Simulation summary

At the r²SCAN+rVV10 level, neutral aluminum on the indium site (AlIn) (site 1 of 2) in ordered In$_{0.5}$Al$_{0.5}$As (space group Ima2) (32 atoms per supercell, pure elements as reference) (remark: doubtful: it includes the strain energy of another functional's geometry) shows an energy of formation of -0.29 eV. At the RPBE level, Cd$_2$ZnSTe$_2$ (space group P3m1) shows a calculated widest gap in the density of states around E$_F$ of 0.631 eV and a calculated electronic gap between occupied and empty levels of 0.631 eV. According to LDA, a neutral molybdenum vacancy defect (VMo) in TaMoS$_2$Se$_2$ (space group P3m1) (24 atoms per supercell) has an electronic density of states near the Fermi level (within about 0.4 eV) of 0.658 states/eV per atom. According to LDA (VWN), a (1 0 0) slab of bct Sn (space group I4/mmm) (7.9 Å thick) (remark: doubtful: it includes the strain energy of another functional's geometry) has a surface energy of 0.69 J m-2. As measured, Sn (I41/amd) has a mean surface energy of 0.673 J/m² (at melting point, in vacuum, zero creep). According to HSE06@PBE, a (0 0 1) slab of ordered Ge$_{0.4}$Si$_{0.6}$ (space group C2/m) (film thickness: 16.1 Å, termination: H) has a calculated E$_{gap}$ of 1.50 eV. At the mBJ level, sulfur replacing selenium (SSe) (next to 2 Hg and 2 Zn) in ordered Mg$_{0.25}$Zn$_{0.5}$Hg$_{0.25}$Se (space group Pmm2) (1 in every 16 substituted) shows a calculated widest gap in the density of states around E$_F$ of 1.862 eV and a calculated electronic gap between occupied and empty levels of 1.862 eV. According to PBEsol, the (010) surface of CdHg2Te3 (space group Imm2) (20.7 Å film) has a calculated E$_{gap}$ of 0.32 eV. At the PBE level, tin nitride (Sn$_3$N$_4$) (space group P31c) (remark: doubtful: it includes the strain energy of another functional's geometry) shows a formation energy of 0.34 eV atom⁻¹. At the PBE level, the Na-Cd-Ga compound NaCdGa$_2$ (space group Fm$\bar{3}$m) (remark: doubtful: the cell and its end members may not have kept one structure) shows an excess enthalpy over a mechanical mixture of Fm$\bar{3}$m NaCd$_3$ and Fm$\bar{3}$m NaGa$_3$ of 22.16 meV atom⁻¹. According to PBEsol, a neutral magnesium vacancy defect (VMg) (next to 3 S and 1 Se) in ordered Mg$_{0.4}$Zn$_{0.6}$S$_{0.8}$Se$_{0.2}$ (space group Cm) (30 atoms per supercell, pure elements as reference) has an energy of formation of 5.43 eV. At the PET-OMat-S+D3(BJ) (machine-learned potential) level, hexagonal CdS shows an atomic volume of 25.2 Å³ per atom. As measured, it has a volume of 25.12 Å³/atom (diffraction). At the r²SCAN level, a (0 0 1) slab of zirconium tantalum silicide (ZrTa$_2$Si$_6$) (space group C222) (13.4 Å thick) shows a work function φ of 4.13 eV.